DFT results

PET-OMat-S (machine-learned potential) run on HfCdGa2 (P4/mmm) finished: formation energy = -0.25 eV/atom
PET-OMat-S (machine-learned potential) run on ScAl2N3 (I-4m2) finished: formation energy = -1.44 eV/atom
MGGAC run on WCrO4 (Immm) (remark: doubtful: the cell's symmetry or starting geometry may have kept it from a lower structure) finished: density of states within about 0.4 eV of the Fermi level = 0.194 states/eV per atom
evGW0@PBEsol run on Ag2ICl (P4/mmm) finished: calculated band gap = 1.63 eV
r2SCAN run on Ag4CuAu3Bi4 (I-42m), on the lattice of Ag4CuAu3Sb4 finished: calculated band gap = 0.00 eV
r2SCAN run on YSc3As3S (Amm2) finished: density = 4.788 g/cm³, mean distance to the nearest neighbour = 2.718 Å, lattice constant a = 3.886 Å, lattice constant b = 11.04 Å, lattice constant c = 7.768 Å, mean distance from Sc to its 6 nearest neighbours = 2.734 Å
HSE06 run on Pt2CdGa (P4/mmm) finished: volume = 15.9 Å³/atom
LDA run on HfAgZn (P-6m2) finished: density of states within about 0.2 eV of the Fermi level = 0.500 states/eV per atom, mean Fermi velocity = 5.103 10⁵ m/s
PBEsol run on Cu3SbS4 (P-43m) finished: lowest optical phonon at the zone centre (negative if imaginary) = 73.61 cm⁻¹
N12 run on YScAl2Ge2 (Pm) finished: volume = 18.5 Å³/atom
HSE06 run on Zr4PdPtSi4 (C2/m) finished: calculated band gap = 0.00 eV
PBEsol run on Ti4NO (P2/m) finished: calculated band gap = 0.00 eV
r2SCAN run on ZrTe2 (P21/m) finished: elastic Debye temperature = 207.5 K
MS1 run on Ti2RuZn (P4/mmm), +2% uniaxial strain along [001] finished: volume = 14.9 Å³/atom
PBEsol run on Mo3Rh (Pm-3n) finished: Poisson's ratio (Hill average) = 0.335, longitudinal speed of sound in a polycrystal = 6.262 km/s, transverse speed of sound in a polycrystal = 3.118 km/s, elastic Debye temperature = 422.8 K
optB88-vdW run on Au2CdSnTe4 (I-42m) finished: calculated band gap = 0.00 eV
r2SCAN run on SrBa3S4 (R-3m) finished: lowest optical phonon at the zone centre (negative if imaginary) = 55.32 cm⁻¹, mean electronic relative permittivity = 4.372, long-wavelength refractive index (mean over directions) = 2.091, birefringence (extraordinary less ordinary index) = 0.003
AM05 run on ordered Cd0.75Zn0.25S (P-43m), under an applied pressure of 3 GPa finished: volume = 22.3 Å³/atom
PBEsol run on NaMgBN2 (I-4m2) finished: highest zone-centre vibration of the computed cell = 1699 cm⁻¹
HSE06 run on alpha-SnS (Pnma), under an applied pressure of 1.5 GPa finished: calculated smallest direct gap = 1.430 eV; vs measured: SnS (alpha-SnS, orthorhombic Pnma) at ambient pressure: smallest direct gap 1.3 eV (single crystal, 300 K, spectroscopic ellipsometry)
HSE06 run on Lu2OSeF2 (R-3m) finished: lowest optical phonon at the zone centre (negative if imaginary) = 52.77 cm⁻¹
HLE17 run on half-Heusler TiRhSb (F-43m) finished: hole mass (harmonic mean over directions) = 0.804 m_e
r2SCAN run on TbY2AuZn2 (P-3m1) finished: net magnetic moment = 1.05 μB/atom
r2SCAN+SOC run on InAlB2P4 (Pmm2) finished: volume = 16.8 Å³/atom